crystal  space group  system  measured  functional  remark  result
Se8SnW2  No. 164  -  -  rev-vdW-DF2  -  V/N 29.5 Å³/atom
F3In  No. 167  biaxial ε∥ = -3%, (0001) plane  -  LDA  -  effective mass of electrons 0.60 m_0
HAlS2  Pmn21  -  -  GW (G₀W₀@r²SCAN)  -  theoretical energy band gap 3.43 eV
Ag3AlMn2  No. 99  -  -  mBEEF  -  density of states N(E) averaged over approximately EF ± 0.2 eV 0.404 states/eV per atom; spin polarisation in the vicinity of the Fermi level -21.25 %; largest on-site spin moment 4.116 μB
Sc4In3N7  I4mm  -  -  r²SCAN  -  direction-averaged hole mass mh (harmonic mean) 0.721 m_0
GaLaPt2  No. 194  -  -  SevenNet-0 (machine-learned potential)  -  V/N 21.1 Å³/atom
Bi2Cl8Hg3S2  No. 12  biaxial ε∥ = +1.6%, (100) plane  Bi2Cl8Hg3S2 (C2/m): a = 12.938, b = 7.383, c = 9.261 Å (on the paper's own axes); unstrained Bi2Cl8Hg3S2 (monoclinic): density = 5.744 g/cm³ (X-ray density)  r²SCAN+D3(BJ)  -  lattice constant a 12.93 Å; unit-cell parameter b 7.545 Å; c-axis lattice parameter 9.439 Å; calculated density 5.576 g/cc; average nearest-neighbor distance 2.594 Å; min. Hg–1NN distance 2.398 Å
InB3N3P  Amm2  -  -  GFN1-xTB (tight binding)  -  lowest q = 0 optical phonon frequency ν_opt (minus sign if imaginary) 19.49 cm⁻¹
CoInPd4  No. 65  -  -  PBEsol  -  density of states N(E) averaged over approximately EF ± 0.2 eV 0.895 states/eV per atom; spin polarisation in the vicinity of the Fermi level -56.30 %; Hill-averaged shear modulus GH 60.08 GPa; isotropic Young's modulus in the Voigt–Reuss–Hill (VRH) scheme 162.1 GPa; largest on-site spin moment 1.815 μB; Poisson's ratio (Hill) 0.349
Cl8Ge3  No. 219  -  -  HSE06+D3(BJ)  -  V/N 29.5 Å³/atom
As4In8N3P  No. 156  -  -  PET-OMAD-S (machine-learned potential)  -  elastic modulus C44 13.41 GPa; Poisson's ratio (Hill) 0.368; estimated Vickers hardness (empirical correlation) 3.061 GPa; isotropic aggregate VP 4.053 km s⁻¹; polycrystalline shear wave velocity 1.855 km s⁻¹; elastic Debye temperature θD 219.6 K
As4Rb4TiZr  No. 23  -  -  r²SCAN  -  V/N 35.7 Å³/atom
Ba2GaNbO6  No. 123  -2.4% uniaxial strain parallel to [100]  -  HSE06  without LO-TO splitting  maximum zone-center phonon frequency (no LO-TO splitting) 694 cm⁻¹
Ag2Ge2U  No. 139  -  -  r²SCAN  -  E_f -0.19 eV atom⁻¹
Mo5V3  No. 65  -  -  MACE-MPA-0 (machine-learned potential)  -  lowest q = 0 optical phonon frequency ν_opt (minus sign if imaginary) 179.3 cm⁻¹
CaFe7O12  Im-3  -  -  optPBE-vdW  not the ground state  net magnetic moment μ 0.70 μ_B/atom
Ba2CdF2Se2  No. 115  +1.2% shear, axes [100] and [001]  -  HSE06  -  threshold energy for strong absorption (10 per micrometer) 3.889 eV; optical reflectance for 589 nm light 13.89 %; n(589 nm) 2.188; k at 589 nm 0.000; n(193 nm) 2.212; k at 193 nm 1.535
Co3Ta  No. 194  -  -  WC  -  density of states N(E) averaged over approximately EF ± 0.2 eV 0.930 states/eV per atom
PtS10Sn2V2  No. 164  -  -  PBEsol+DMFT  -  largest screened d-shell local moment in the paramagnetic phase 0.966 μB; maximum equal-time d-shell moment 1.930 μB; quasi-particle mass in units of the bare band mass 1.881
AlMoO2  No. 166  pressure: 4 GPa  -  r²SCAN  -  lattice constant a 2.767 Å; c-axis lattice parameter 19.54 Å; calculated density 5.956 g/cc; average nearest-neighbor distance 1.937 Å; min. Al–1NN distance 1.879 Å; largest Al–ligand distance in the first coordination shell 1.879 Å
S4SnZr  No. 115  -  -  evGW@r²SCAN  -  theoretical minimum direct band gap 2.143 eV
Co2HfNi2Zn2Zr  No. 115  -  -  LDA  -  density of states N(E) averaged over approximately EF ± 0.2 eV 0.761 states/eV per atom
Nb2Ni3  No. 139  -  -  PBEsol  -  V/N 13.3 Å³/atom
Co3Ti5  No. 123  pressure: 6 GPa  -  LDA  -  density of states N(E) averaged over approximately EF ± 0.2 eV 0.986 states/eV per atom